MnC4H4O4·4H2O (P-1): theory against experiment

Volume. Experiment gives 8.60 Å³/atom (293 K, diffraction). Calculations give 8.17 Å³/atom with r2SCAN+U+rVV10.